Computed values

According to HSE06, pyrite-type manganese ditelluride in Pa-3, no. 205 has a magnetic moment of 1.67 μB/atom. At the r2SCAN level, tetragonal ScNdSb in I4/mmm, no. 139 shows a magnetic moment of 1.68 μB/atom. According to LDA, hexagonal SnCo2 in P63/mmc, no. 194 (on the lattice of Co2Ge) has a magnetic moment of 0.00 μB/atom. In experiments on unstrained SnCo2 (P63/mmc), the saturation moment per atom is 0.2667 μB (polycrystal, 10 K, magnetometry). At the r2SCAN level, tetragonal Pd5Fe3 in P4/mmm, no. 123 (-2.4% uniaxial strain along [100], other dimensions held) shows a magnetic moment of 1.38 μB/atom. At the LDA+U level, PbMnWO6 in P312 (spins up-up-down-down) shows a magnetic moment of 0.00 μB/atom. At the optB88-vdW level, orthorhombic FeGe2SeTe2 in Immm, no. 71 (remark: not the ground state) shows a magnetic moment of 0.63 μB/atom. At the WC level, Hf4CrFe3 in P4/mmm shows a magnetic moment of 0.17 μB/atom. According to r2SCAN+rVV10, trigonal Sn2PtCo2Pd in P3m1, no. 156 has a magnetic moment of 0.49 μB/atom. At the PBEsol level, tetragonal PuNTe in P4/nmm, no. 129 (+3% biaxial strain in the (001) plane, other dimensions held) shows a magnetic moment of 1.17 μB/atom. At the PBEsol level, tetragonal Ga2AgMn in P4/mmm, no. 123 shows a magnetic moment of 0.54 μB/atom. At the TM level, tetragonal SnCo4Fe3 in P4/mmm, no. 123 shows a magnetic moment of 1.85 μB/atom. At the HSE06 level, trigonal PtSn2VSe8 in P3m1, no. 156 shows a magnetic moment of 0.09 μB/atom. At the HSE06 level, rhombohedral VRuO3 in R-3, no. 148 (remark: doubtful) shows a magnetic moment of 0.20 μB/atom. According to r2SCAN, D019 GaFe3 (-2% biaxial strain in the (0001) plane) has a magnetic moment of 1.78 μB/atom. According to HSE06, cubic Co2Ta in Fd-3m, no. 227 (-4.5% uniaxial strain along [111]) has a magnetic moment of 1.41 μB/atom. At the optPBE-vdW level, tetragonal Mn3TaZr2 in P4/mmm, no. 123 (+1.6% uniaxial strain along [001], other dimensions held) shows a magnetic moment of 0.17 μB/atom. At the PBEsol level, AlMn in P4/mmm (+1.2% biaxial strain in the (001) plane) (remark: not the ground state) shows a magnetic moment of 0.00 μB/atom. At the HSE06+D3(BJ) level, monoclinic DyIBr in P21/m, no. 11 shows a magnetic moment of 1.33 μB/atom. According to vdW-DF-C09, trigonal In3Co3Pd4Ni2 in P3m1, no. 156 has a magnetic moment of 0.43 μB/atom. At the PBEsol+U+SOC level, monoclinic FeLa2MgO6 in C2/m, no. 12 (at 6 GPa) shows a magnetic moment of 0.20 μB/atom. At the HSE12 level, trigonal V2MnBaK2O8 in P-3m1, no. 164 (+1% biaxial strain in the (11-20) plane) shows a magnetic moment of 0.36 μB/atom. According to MS-B86bl, hexagonal Fe5Sc in P6/mmm, no. 191 (+4.5% shear strain between [1-100] and [11-20]) has a magnetic moment of 1.83 μB/atom. At the r2SCAN level, tetragonal Cu4Ni3Co in I4/mmm, no. 139 (at 15 GPa) shows a magnetic moment of 0.35 μB/atom. At the r2SCAN level, rhombohedral Bi2FeNaO6 in R3, no. 146 shows a magnetic moment of 0.50 μB/atom. According to r2SCAN+rVV10, cubic CoTaSi in F-43m, no. 216 (on the lattice of WCoSi) has a magnetic moment of 0.00 μB/atom. According to r2SCAN, tetragonal Mn5Sc4Y in P4/mmm, no. 123 has a magnetic moment of 1.42 μB/atom. According to LDA, hexagonal Co2Cu3Mo in P-6m2, no. 187 (on the lattice of MoRu3Co2) has a magnetic moment of 0.56 μB/atom. According to EV93, monoclinic MnTaSe5 in P21/m, no. 11 (+1.5% uniaxial strain along [010]) (remark: not the ground state) has a magnetic moment of 0.54 μB/atom. According to PBEsol+U, rhombohedral MnLi2TeO6 in R3, no. 146 (spins parallel) has a magnetic moment of 0.30 μB/atom. At the SOGGA level, tetragonal NiCo2Ta in I-4m2, no. 119 shows a magnetic moment of 0.40 μB/atom. According to mBEEF, cubic Au3Ti in Pm-3m, no. 221 has a magnetic moment of 0.52 μB/atom. According to optPBE-vdW, orthorhombic Sn2CoCu4Ag in Pmm2, no. 25 (+1% biaxial strain in the (010) plane) (remark: doubtful) has a magnetic moment of 0.11 μB/atom.